Simulation summary

DFT (PBEsol) gives Ga2NAs(11-20) [R3m, rhombohedral] (3.6 Å film) a theoretical minimum direct band gap of 2.198 eV.
DFT-LDA predicts that ordered Ga0.4Al0.6P(010) [Cm, monoclinic] (7.7 Å film) has a theoretical minimum direct band gap of 1.523 eV.
In the lab, bulk MgTe (β, wurtzite, P63mc) shows a band gap of 3.49 eV (direct). HSE06 hybrid DFT predicts that wurtzite magnesium telluride(11-20) (11.5 Å film) has a theoretical minimum direct band gap of 3.444 eV.
PBE0@PBE gives GeSi2N4(010) [P21/m, monoclinic] (4.4 Å film) a theoretical minimum direct band gap of 2.728 eV.
PBE+D3(BJ) predicts that a sheet of Sb2SSeTe [R3m] (1 layer) has a theoretical minimum direct band gap of 1.103 eV.
PBE+D3 predicts that rock salt lithium hydride(110) (18.3 Å film) has a theoretical minimum direct band gap of 2.932 eV.
In experiments on bulk GeS (Pnma), the smallest direct gap is 1.59 eV (single crystal, 295 K, photoreflectance). HSE03 gives a free-standing 2D crystal of alpha-germanium monosulfide (2 layers) a theoretical minimum direct band gap of 1.941 eV.
DFT (PBEsol) predicts that the (11-20) surface of InGa2Al2Sb5 [R3m] (8.8 Å film) has a theoretical minimum direct band gap of 1.056 eV.
Experiment gives bulk ZnSnO3 (R-3) a band gap of 3.7 eV (powder, optical absorption). HSE06@PBE predicts that the (100) surface of ZnSnO3 [C2/m] (10.4 Å film) has a theoretical minimum direct band gap of 3.305 eV.
DFT (PBEsol) predicts that Na2MgCl4 [Pbam, orthorhombic] has a theoretical minimum direct band gap of 4.936 eV.
Experimentally, bulk InGaZnO4 (R-3m) has a band gap of 3.5 eV (single crystal). PBE+D3 gives the (11-20) face of InGaZnO4 (IGZO) [R3m, rhombohedral] (6.7 Å film) a theoretical minimum direct band gap of 1.631 eV.
HSE06 hybrid DFT gives ordered Sc0.5In0.5N(110) [P4/mmm, tetragonal] (9.1 Å film) a theoretical minimum direct band gap of 1.494 eV.
HSE06@PBE gives wurtzite Si0.5Ge0.5(10-10) (6.8 Å film, hydrogen-capped) a theoretical minimum direct band gap of 1.730 eV.
PBE+D3(BJ) predicts that a free-standing 2D crystal of WMo2Se6 [Cm, monoclinic] (2 layers) has a theoretical minimum direct band gap of 1.426 eV.
In the lab, GaSe (P63/mmc) shows a smallest direct gap of 1.97 eV (powder, diffuse reflectance). PBE+rVV10L predicts that beta-gallium selenide [P63/mmc, hexagonal] has a theoretical minimum direct band gap of 0.770 eV.
PBE0@PBE gives ordered Mg0.5Cd0.5Te(110) [I-42d, tetragonal] (4.6 Å film) a theoretical minimum direct band gap of 3.826 eV.